Computed values

1. TiCo6Ge6 (No. 191): MACE-MPA-0 (machine-learned potential) mean atomic volume 13.1 Å³/atom
2. MoP2 (C2/m), -1.2% uniaxial strain along [001]: PET-OMat-S (machine-learned potential) mean atomic volume 14.7 Å³/atom
3. RbPbIBr2 (No. 36): r²SCAN mean atomic volume 39.3 Å³/atom
4. In3AlN3Sb (No. 6): PBEsol mean atomic volume 19.1 Å³/atom
5. SrCd5Bi4 (No. 164): r²SCAN mean atomic volume 31.1 Å³/atom
6. WSn3S3Se5 (No. 6): r²SCAN+rVV10 mean atomic volume 24.7 Å³/atom
7. WNi8 (No. 139), uniaxial strain ∥ [100]: +1.2%: PBEsol mean atomic volume 10.9 Å³/atom
8. BaLaFeSnO6 (No. 7): PET-OMat-S (machine-learned potential) (remark: not the ground state) mean atomic volume 13.7 Å³/atom
9. TiRuAl2 (No. 216), (111) biaxial strain, ε = +1.5%: r²SCAN mean atomic volume 14.6 Å³/atom
10. Cd5ZnS4TeSe (No. 6): PBEsol mean atomic volume 25.7 Å³/atom
11. Co5CuTi6 (No. 65), (100) biaxial strain, ε = -1%: EAM (force field) mean atomic volume 14.1 Å³/atom
12. C2H6Cl2SSe (No. 4): SevenNet-l3i5+D3(BJ) (machine-learned potential) (remark: doubtful: it relaxed to a cell whose proportions differ from the given one's by over 8%) mean atomic volume 13.7 Å³/atom [measured: volume 13.97 Å³/atom (100 K, diffraction)]
13. Heusler-type Mn3Si, uniaxial strain ∥ [111]: -1%: PBEsol (remark: doubtful) mean atomic volume 10.7 Å³/atom [measured: unstrained Mn3Si (Fm-3m): volume 11.71 Å³/atom (diffraction)]
14. Hf3CdHg2Ga6 (No. 12), at a pressure of 6 GPa: PBEsol mean atomic volume 16.9 Å³/atom
15. Nb2MoIr3Co6 (Pmmm), +1.2% biaxial strain in the (001) plane: r²SCAN (remark: doubtful) mean atomic volume 13.0 Å³/atom
16. BiS2 (C2/m), -0.8% uniaxial strain along [001]: rev-vdW-DF2 mean atomic volume 23.8 Å³/atom
17. Ge2Se3 (No. 62): rev-vdW-DF2 mean atomic volume 23.4 Å³/atom
18. YSc3Sb3Te (No. 38): r²SCAN mean atomic volume 26.6 Å³/atom
19. Ca2ScSbO6 (No. 225): HSE06 mean atomic volume 12.7 Å³/atom
20. SnPbGe4Si10 (Amm2), +0.75% biaxial strain in the (010) plane: PBEsol mean atomic volume 22.7 Å³/atom
21. Zr4Pd5In (No. 123): SevenNet-l3i5 (machine-learned potential) mean atomic volume 19.0 Å³/atom
22. CoNi3Au2Sn8 (No. 6): PET-OMat-S (machine-learned potential) mean atomic volume 20.2 Å³/atom
23. NiAu2Sn4 (No. 12): PBEsol mean atomic volume 21.4 Å³/atom
24. Hf15Ru (No. 221): PET-OMat-S (machine-learned potential) mean atomic volume 21.8 Å³/atom
25. SrSnO3 (Imma), at 5 GPa: PBEsol mean atomic volume 12.9 Å³/atom [measured: SrSnO3 (Pnma) at ambient pressure: volume 13.13 Å³/atom (diffraction)]
26. Nb3Al2Mo3 (No. 71): r²SCAN+rVV10 mean atomic volume 16.3 Å³/atom
27. 1T-TaTe2 (No. 164): HSE06+D3(BJ) mean atomic volume 24.4 Å³/atom [measured: TaTe2 (C2/m): volume 26.32 Å³/atom (diffraction)]
28. SrCdYTaO6 (F-43m): SevenNet-0 (machine-learned potential) mean atomic volume 14.4 Å³/atom
29. ScP (No. 194), starting from the wurtzite structure: r²SCAN mean atomic volume 23.1 Å³/atom [measured: ScP (Fm-3m): volume 18.74 Å³/atom (diffraction)]
30. Ba3As2S8 (No. 164): PBEsol mean atomic volume 25.7 Å³/atom
31. LaHgGa2Al4 (No. 123): MACE-MPA-0 (machine-learned potential) (remark: doubtful: it relaxed to a cell whose proportions differ from the given one's by over 8%) mean atomic volume 20.4 Å³/atom
32. ZnPtAg3 (No. 8): r²SCAN mean atomic volume 16.2 Å³/atom